1. CdF2, sheet, +0.8% uniaxial strain along a shortest lattice vector: DFT (PBE) (remark: without LO-TO splitting) ω_max(Γ) 305 cm^-1
2. ordered Si₀.₇₅Ge₀.₂₅O₂ (space group Cmmm): DFT (PBEsol) (remark: without LO-TO splitting) ω_max(Γ) 899 cm^-1
3. Pb2HfZrO6 (space group I4mm): MACE-MPA-0 (machine-learned potential) (remark: without LO-TO splitting) ω_max(Γ) 767 cm^-1
4. wurtzite cadmium monosulfide: DFT (PBE) (remark: without LO-TO splitting) ω_max(Γ) 281 cm^-1 [lab value: CdS (F-43m): highest zone-centre phonon 246 cm⁻¹ (film, 4.1 nm, 100 K, in situ resonant Raman)]
5. AlAg (space group P-6m2), +0.8% (0001) biaxial strain: PET-MAD-S 1.6 (machine-learned potential) (remark: without LO-TO splitting) ω_max(Γ) 238 cm^-1
6. In3AsSb2 (space group I-4m2), +0.75% biaxial strain in the (001) plane: PET-MAD-S 1.6 (machine-learned potential) (remark: without LO-TO splitting) ω_max(Γ) 194 cm^-1
7. MgCdHgSe3 (space group P3m1): PBEsol+D3(BJ) (remark: without LO-TO splitting) ω_max(Γ) 292 cm^-1
8. ordered Mg₀.₅Zn₀.₅SnO₃ (space group R3): DFT (PBEsol) (remark: without LO-TO splitting) ω_max(Γ) 610 cm^-1
9. Al₂CoRu (space group P4/mmm), -2.4% (001) biaxial strain: DFT (r2SCAN) (remark: without LO-TO splitting) ω_max(Γ) 395 cm^-1
10. ordered HgS₀.₅Se₀.₅ (space group Pmc2₁): PET-OMat-S+D3(BJ) (machine-learned potential) (remark: without LO-TO splitting) ω_max(Γ) 254 cm^-1
11. GeSSe (space group P3m1): PBE+D3(BJ) (remark: without LO-TO splitting) ω_max(Γ) 373 cm^-1
12. Zn₄BaSi₃ (space group P4/mmm): SevenNet-l3i5 (machine-learned potential) (remark: without LO-TO splitting) ω_max(Γ) 307 cm^-1
13. Cd₃F₂Br₂Cl₂ (space group Fmmm), under uniaxial strain of +1% in the [010] direction: DFT (PBEsol) (remark: without LO-TO splitting) ω_max(Γ) 482 cm^-1
14. ZrAl₂SrO₆ (space group R32): SevenNet-l3i5 (machine-learned potential) (remark: without LO-TO splitting) ω_max(Γ) 751 cm^-1
15. HfMnZn (space group Ama2): PET-OMat-S (machine-learned potential) (remark: without LO-TO splitting) ω_max(Γ) 319 cm^-1
16. wurtzite indium monoarsenide (space group P6₃mc), -3% (0001) biaxial strain: GFN1-xTB (tight binding) (remark: without LO-TO splitting) ω_max(Γ) 245 cm^-1 [lab value: InAs (P63mc): highest zone-centre phonon 217.2 cm⁻¹ (nanostructure, 78 K, Raman scattering)]